Computed values

rock-salt NbC in Fm3̄m, No. 225 by PBE => volume per atom 11.3 Å3/atom; vs measured: volume = 11.16 Å³/atom (diffraction)
monoclinic RuPdNi₂Ge₄ in Pm, No. 6 by MACE-MPA-0 (machine-learned potential) => lowest optical-branch frequency at the BZ center (negative for an imaginary mode) 87.35 cm^-1
Cd3Sn5S8 in Fmm2 by vdW-DF-C09 => volume per atom 23.5 Å3/atom
tetragonal MnFe₂CoNi₈ in P4mm, No. 99 by vdW-DF-cx (remark: doubtful: it includes the strain energy of another functional's geometry) => formation energy from the elements -0.07 eV/atom
rhombohedral AsSbSe₂Te in R3m, No. 160 by HSE06@PBE (remark: doubtful: the k-points may have missed a band edge, or a crossing of bands) => calculated band gap 0.54 eV
Ga2SeS in R3m by LDA => volume per atom 22.2 Å3/atom
Ge2InSbTe5 in P3m1, -1.5% uniaxial strain along [1-100] by rev-vdW-DF2 => volume per atom 30.9 Å3/atom
tetragonal ordered In₀.₇₅Ga₀.₂₅S in I422, No. 97, at 0.5 gigapascals by PBEsol (remark: doubtful: the gap is so narrow that the bands may be crossed or inverted) => calculated band gap 0.10 eV
tetragonal HfAu₂ in I4/mmm, No. 139 by PET-OMat-S (machine-learned potential) (remark: without LO-TO splitting) => highest optical phonon frequency at Γ 140 cm^-1
monoclinic ordered Ga₀.₅Al₀.₅Sb in Cm, No. 8, under uniaxial strain of +1.6% in the [001] direction by PET-OMAD-S (machine-learned potential) => volume per atom 29.0 Å3/atom
PbGeSi10 in Cm by r2SCAN => theoretical density 3.591 g/cc, average distance from each atom to its closest neighbor 2.377 Å, lattice parameter a 14.62 Å, b 3.916 Å, c 9.427 Å, β (conventional cell) 106.1 deg
trigonal ordered Mg₀.₅Cd₀.₅Te in P3m1, No. 156, under uniaxial strain of -1.5% in the [112̄0] direction by PET-MAD-S 1.6 (machine-learned potential) => strain energy 0.886 meV per atom, applied uniaxial stress (σ > 0 for tension) -0.528 GPa
cubic ZnMn₂S₄ in Fd3̄m, No. 227 by revPBE => magnetic moment 0.57 Bohr magnetons per atom
spinel CoGa₂O₄, under uniaxial strain of +2% in the [110] direction by revPBE => magnetic moment 0.00 Bohr magnetons per atom
orthorhombic ordered Si₀.₂₅Ge₀.₇₅O₂ in Immm, No. 71, -1% (001) biaxial strain by GLLB-SC => CBM effective mass 0.32 m_e
tetragonal Ti₂TaCo₃ in P4/mmm, No. 123 by PBE => DOS near EF (about ±0.2 eV) 0.889 states/eV per atom
YGaN2 in P3m1, -2.4% biaxial strain in the (0001) plane by PBE => volume per atom 14.9 Å3/atom
Sr3MgNb2O9 in P-3m1 by HSE06@PBE => calculated band gap 4.66 eV
monoclinic Pb₃CdSe₄ in C2/m, No. 12 by PBEsol => hole conductivity effective mass (directional harmonic mean) 0.227 m_e
Cd3Zn5S8 in P3m1, +2% uniaxial strain along [1-100] by SevenNet-l3i5 (machine-learned potential) => strain energy 1.629 meV per atom, applied uniaxial stress (σ > 0 for tension) 1.174 GPa
orthorhombic GdWC₄ in Pbam, No. 55 by PBE+U => magnetic moment 1.22 Bohr magnetons per atom
orthorhombic ordered Mg₀.₆Cd₀.₄O in Immm, No. 71, +2% (001) biaxial strain by PBEsol => CBM effective mass 0.24 m_e
trigonal Ti₂CN in P3̄m1, No. 164 by PBEsol => DOS near EF (about ±0.4 eV) 0.289 states/eV per atom
monoclinic Pt₄PdNi₃Si₈ in Pm, No. 6 by MACE-MPA-0 (machine-learned potential) => lowest optical-branch frequency at the BZ center (negative for an imaginary mode) 58.10 cm^-1